Ba<sub>2</sub>IrPtIn<sub>4</sub> in Amm2, under uniaxial strain of +2% in the [010] direction, other dimensions fixed / optPBE-vdW (remark: doubtful) / D(E) averaged from about 0.2 eV below to about 0.2 eV above E<sub>F</sub> 0.423 states/eV per atom
BaAg<sub>2</sub>GeSi in I4mm / DFT (r2SCAN) / D(E) averaged from about 0.2 eV below to about 0.2 eV above E<sub>F</sub> 0.359 states/eV per atom
Nb<sub>2</sub>BiN<sub>6</sub> in C2/m / hybrid DFT (HSE06) / D(E) averaged from about 0.2 eV below to about 0.2 eV above E<sub>F</sub> 0.558 states/eV per atom
MoTiSiC3 in P3m1 / MS-PBEl / D(E) averaged from about 0.2 eV below to about 0.2 eV above E<sub>F</sub> 0.415 states/eV per atom
Ti<sub>2</sub>Mo<sub>2</sub>C<sub>3</sub> in R-3m / DFT-PBEsol / D(E) averaged from about 0.2 eV below to about 0.2 eV above E<sub>F</sub> 0.500 states/eV per atom
Sc5Pt4Si in P4/mmm / vdW-DF (remark: doubtful) / D(E) averaged from about 0.2 eV below to about 0.2 eV above E<sub>F</sub> 0.566 states/eV per atom
CsCl-type AgLi in Pm-3m / DFT-PBEsol / D(E) averaged from about 0.2 eV below to about 0.2 eV above E<sub>F</sub> 0.297 states/eV per atom / mean Fermi velocity ⟨v<sub>F</sub>⟩ 10.15 10⁵ m/s
Li<sub>7</sub>Cu in Cmmm / MS2 / D(E) averaged from about 0.2 eV below to about 0.2 eV above E<sub>F</sub> 0.368 states/eV per atom
Cu<sub>3</sub>Sn in P6<sub>3</sub>/mmc / v2-sregTM (remark: doubtful) / D(E) averaged from about 0.2 eV below to about 0.2 eV above E<sub>F</sub> 0.293 states/eV per atom
Y<sub>5</sub>ScGa<sub>2</sub>O<sub>2</sub> in Amm2, applied [010]–[100] shear of +3% / DFT-PBEsol / D(E) averaged from about 0.2 eV below to about 0.2 eV above E<sub>F</sub> 0.724 states/eV per atom / E<sub>strained</sub> − E<sub>unstrained</sub> 3.021 meV/atom / shearing stress 1.629 GPa
B2 RuGa, biaxially strained by +1.5% in the (001) plane / DFT (LDA) / D(E) averaged from about 0.2 eV below to about 0.2 eV above E<sub>F</sub> 0.905 states/eV per atom / mean Fermi velocity ⟨v<sub>F</sub>⟩ 4.810 10⁵ m/s
La<sub>3</sub>Cu<sub>2</sub>Ge<sub>4</sub> in C2/m, uniaxially strained by +1.2% along [100] / DFT-PBEsol / D(E) averaged from about 0.2 eV below to about 0.2 eV above E<sub>F</sub> 0.439 states/eV per atom / E<sub>strained</sub> − E<sub>unstrained</sub> 1.022 meV/atom / uniaxial stress (+ tensile, − compressive) 1.486 GPa
NbSeS in R-3m / r2SCAN+D3(BJ) / D(E) averaged from about 0.2 eV below to about 0.2 eV above E<sub>F</sub> 0.620 states/eV per atom
cubic perovskite lanthanum ferrite / LAK / D(E) averaged from about 0.2 eV below to about 0.2 eV above E<sub>F</sub> 0.235 states/eV per atom / degree of spin polarisation around E<sub>F</sub> -21.54 % / maximum local spin moment 4.051 μ_B; vs measured: LaFeO3 (orthorhombic perovskite, Pnma): ordered moment = 4.6 μB (for Fe)
Pd<sub>4</sub>Ag<sub>5</sub> in Immm, biaxially strained by -3% in the (100) plane / r2SCAN+D3(BJ)-ATM / D(E) averaged from about 0.2 eV below to about 0.2 eV above E<sub>F</sub> 0.345 states/eV per atom
Mg<sub>2</sub>Sc<sub>6</sub>O in Fm-3m / DFT (LDA) / D(E) averaged from about 0.2 eV below to about 0.2 eV above E<sub>F</sub> 1.139 states/eV per atom
TiRuNi<sub>3</sub>Al<sub>3</sub> in Amm2, uniaxially strained by -0.8% along [100] / DFT-PBEsol / D(E) averaged from about 0.2 eV below to about 0.2 eV above E<sub>F</sub> 0.630 states/eV per atom / E<sub>strained</sub> − E<sub>unstrained</sub> 0.675 meV/atom / uniaxial stress (+ tensile, − compressive) -1.895 GPa
BaIrRhO<sub>6</sub> in P312, at 2 GPa / vdW-DF-C09 (remark: doubtful: the average over energy may be far from the value at the Fermi level itself, and can even change the other way) / D(E) averaged from about 0.2 eV below to about 0.2 eV above E<sub>F</sub> 0.646 states/eV per atom
ZrTiSe<sub>4</sub> in P2/m, uniaxially strained by -1% along [010] / r2SCAN+D3(BJ) / D(E) averaged from about 0.2 eV below to about 0.2 eV above E<sub>F</sub> 0.092 states/eV per atom / E<sub>strained</sub> − E<sub>unstrained</sub> 0.861 meV/atom / uniaxial stress (+ tensile, − compressive) -1.117 GPa
UNi<sub>4</sub>Al in F-43m, biaxially strained by +2% in the (001) plane / r2SCAN+rVV10 (remark: doubtful: the average over energy may be far from the value at the Fermi level itself, and can even change the other way) / D(E) averaged from about 0.2 eV below to about 0.2 eV above E<sub>F</sub> 1.203 states/eV per atom
Fe<sub>3</sub>In in P6<sub>3</sub>/mmc, collinear up-up-down state / DFT (LDA) / D(E) averaged from about 0.2 eV below to about 0.2 eV above E<sub>F</sub> 1.551 states/eV per atom / degree of spin polarisation around E<sub>F</sub> 5.05 % / maximum local spin moment 2.147 μ_B / ΔE vs. the FM-start solution 244.0 meV per Fe atom
HfZrGe2As2 in P4mm / hybrid DFT (HSE06) / D(E) averaged from about 0.2 eV below to about 0.2 eV above E<sub>F</sub> 0.267 states/eV per atom
HfPd in P4/nmm, biaxially strained by -1.5% in the (110) plane / r2SCAN+rVV10 / D(E) averaged from about 0.2 eV below to about 0.2 eV above E<sub>F</sub> 0.750 states/eV per atom / mean Fermi velocity ⟨v<sub>F</sub>⟩ 2.883 10⁵ m/s
CdSc<sub>2</sub>Zr in P4/mmm, biaxially strained by +1.5% in the (001) plane / DFT (r2SCAN) / D(E) averaged from about 0.2 eV below to about 0.2 eV above E<sub>F</sub> 0.936 states/eV per atom / mean Fermi velocity ⟨v<sub>F</sub>⟩ 2.501 10⁵ m/s / average in-plane stress (tensile positive) 1.144 GPa